Computed values

Crystal & Space group & System & Theory & Remark & Result & experiment \\
\hline
orthorhombic SiS2 & Ibam & - & r²SCAN-L & - & average volume per atom 25.9 A^3/atom & volume 24.96 Å³/atom (diffraction) \\
Br$_5$RbSn$_2$ & I4/mcm & - & vdW-DF-cx & - & average volume per atom 31.2 A^3/atom & - \\
mcconnellite (CrCuO$_2$) & - & - & HSEsol & - & C$_{33}$ 523 GPa; C$_{44}$ 29.0 GPa; C$_{66}$ 86.8 GPa & C33 470 GPa (experimental value quoted from Aktas et al.) \\
Cu2ZnGeSe4 & I-4 & - & MS2 & - & lattice parameter a 5.574 Å; length of lattice vector c 11.069 Å & a = 5.61 Å (X-ray diffraction) \\
vacancy-ordered double perovskite Cs$_2$I$_6$Sn & - & - & revPBE+D3 & without LO-TO splitting & highest-frequency Γ mode without LO–TO splitting 155 cm-1 & - \\
CeO$_4$V & I4$_1$/amd & - & r²SCAN & - & formation energy -3.25 eV/atom & - \\
Ag$_7$P$_3$PbS$_{12}$ & P2$_1$/c & - & HSE06+D3 & - & theoretical direct band gap 2.69 eV & - \\
PbCu2O2 & C2/c & on the r2SCAN structure & LC-ωPBE & - & theoretical electronic band gap 6.25 eV & band gap 1.7 eV (powder, optical measurement) \\
rock-salt PbTe & Fm$\bar{3}$m & - & revTPSS & - & bulk modulus B 41 GPa & bulk modulus 39.76 GPa (NaCl-type, 298 K, adiabatic) \\
NaCl-type BrLi & - & - & r²SCAN+D4 & - & static ε$_r$ 13.3 & static permittivity 13.25 (tabulated) \\
Sr2ZnSn2OS6 & P-421m & - & r²SCAN, corrected for spin-orbit coupling & - & theoretical electronic band gap 2.48 eV & band gap 3.52 eV \\
MnWO4 & P2/c & - & GGA-PBEsol & - & μ$_{spin}$(Mn) 3.84 Bohr magnetons & ordered moment 4.6 μB (for Mn, at a low temperature, by neutron powder diffraction, on a polycrystal) \\
rock-salt TeTm & - & 4f electrons not frozen in the core & B3LYP & - & bulk modulus B 35 GPa & bulk modulus 38 GPa (single crystal, 300 K, from (c11+2c12)/3) \\
CrVO4-type InO$_4$V & - & - & PBE+U & - & G$_{iso}$ 40.3 GPa; polycrystalline elastic modulus E 103 GPa; isotropic Poisson ratio ν 0.280; C$_{11}$ 190 GPa; C$_{12}$ 61.8 GPa; C$_{13}$ 65.1 GPa & - \\
TmZn & Pm-3m & - & B3LYP & - & bulk modulus B 65 GPa & bulk modulus 70.7 GPa (300 K) \\
B1 HfN & - & - & GGA-PBE & - & lattice parameter a 4.548 Å & a = 4.53 Å (cF8, powder, made by milling Hf in nitrogen) \\
B$_2$CuO$_4$ & I$\bar{4}$2d & r2SCAN-D4 optimized structure & HSE & on the structure from r²SCAN+D4, of the electrons alone, at long wavelengths & refractive index n 1.77; Δn 0.0236 & refractive index 1.75 (at 589 nm), size of the birefringence 0.0031 (at 800 nm, 293 K, static birefringence at the 1.55 eV probe energy) \\
alpha-Zr & P6$_3$/mmc & - & BEEF-vdW & - & bulk modulus B 95 GPa & bulk modulus 95.3 GPa (polycrystal, ultrasonic interferometry) \\
CsCeCdSe3 & Cmcm & - & revPBE+D3 & - & formation energy -1.28 eV/atom & - \\
CrF$_3$ & R$\bar{3}$c & - & optB86b-vdW & - & formation energy -2.75 eV/atom & formation enthalpy -1147 kJ/mol (298.15 K, critical assessment of measured equilibria) \\
orthorhombic perovskite F$_3$MnNa & - & - & PBE+D3 & - & lattice parameter a 5.778 Å; b lattice parameter 8.022 Å; length of lattice vector c 5.546 Å & a = 5.747, b = 8.004, c = 5.548 Å (diffraction, on the paper's own axes) \\
CsCl-type ITl & Pm$\bar{3}$m & - & r²SCAN+D4 & without LO-TO splitting & highest-frequency Γ mode without LO–TO splitting 25 cm-1 & zone-centre TO phonon 52 cm⁻¹ (CsCl type) \\
tetragonal Br$_5$CsPb$_2$ & - & - & HSE06+D3, Reuss's bound, as under hydrostatic pressure & - & bulk modulus B 17 GPa & bulk modulus 11.5 GPa (tetragonal layered, high-pressure diffraction) \\
Cu$_3$N & Pm$\bar{3}$m & - & PBE+D3 & - & average volume per atom 13.5 A^3/atom & volume 13.87 Å³/atom (diffraction) \\
Sr2YbNbO6 & P21/c & - & LDA & - & lattice parameter a 5.689 Å; b lattice parameter 5.769 Å; length of lattice vector c 9.859 Å; angle between the a and c axes 125.06 degrees & a = 5.79, b = 5.817 Å (295 K, neutron powder diffraction, on the paper's own axes) \\
B1 SeSr & - & - & r²SCAN & - & highest Γ-point phonon frequency including LO-TO splitting 202 cm-1; LO(Γ) frequency 202 cm-1 & zone-centre LO phonon 201 cm⁻¹ \\
O3-LiO$_2$V & - & - & LDA & - & average volume per atom 7.9 A^3/atom & - \\
iridarsenite (As$_2$Ir) & P2$_1$/c & - & revPBE+D3 & - & average volume per atom 17.2 A^3/atom & volume 17.34 Å³/atom (diffraction) \\
HI$_3$O$_9$Sr & P2$_1$/c & geometry optimized with r2SCAN & LC-ωPBE & - & theoretical direct band gap 9.83 eV & - \\
Pb$_3$Zr$_5$ & P6$_3$/mcm & - & B3LYP & - & formation energy -0.29 eV/atom & formation enthalpy -404 kJ/mol, or -0.524 eV per atom (give or take 0.032, by direct synthesis calorimetry) \\
AlB2-type B$_2$Mg & P6/mmm & - & r²SCAN+D3 & - & G$_{iso}$ 133 GPa; polycrystalline elastic modulus E 311 GPa; isotropic Poisson ratio ν 0.170; C$_{11}$ 459 GPa; C$_{12}$ 52.9 GPa; C$_{13}$ 35.1 GPa & shear modulus 115.6 GPa (polycrystal, 295 K, resonant ultrasound spectroscopy), Young's modulus 385 GPa (single crystal, 60 mN load, inclusion grains in sintered sample, nanoindentation), Poisson's ratio 0.183 (ceramic, resonant ultrasound spectroscopy) \\
α-Mg & - & - & OFR2 & - & lattice parameter a 3.142 Å; length of lattice vector c 5.150 Å & a = 3.203, c = 5.2 Å (hcp) \\